dilithium sulfate (I4/m, #87); r2SCAN+rVV10; volume: 14.1 Å³ per atom [experimental value: Li2SO4 (P21/c): volume = 11.70 Å³/atom (diffraction)]
K₂TiOF₄ (P4mm, #99); DFT-r2SCAN; electronic permittivity: 2.39
NaTaN2 (R-3m); DFT-HSE06; calculated band gap: 2.25 eV
IrPS (P213); DFT-HSE06; calculated band gap: 2.68 eV
LuPaO₄ (R3̄m, #166); DFT-r2SCAN; electronic permittivity: 4.97; lowest optical vibration at Γ: 92 cm⁻¹; highest vibration at Γ, with the longitudinal shift: 639 cm⁻¹; mean frequency of the polar vibrations: 236 cm⁻¹
CaMgTi₂N₄ (R3̄m, #166); r2SCAN, of the electrons alone, at long wavelengths; refractive index: 3.242; birefringence: 0.656
Ge₃SeS₂ (Pnma, #62); DFT-r2SCAN; electronic permittivity: 9.90; lowest optical vibration at Γ: 31 cm⁻¹; highest vibration at Γ, with the longitudinal shift: 324 cm⁻¹
LiIn₃Bi (P4mm, #99), wavelength: 532, thickness: 10; r2SCAN+rVV10; least plasma energy over polarisations: 2.90 eV; ratio of the second-greatest to the greatest of the three principal plasma energies: 1; reflectance at 532 nm: 88 %; plasmonic quality −ε1/ε2 at 532 nm: 3.07; lightness L*: 95; redness a*: 0.00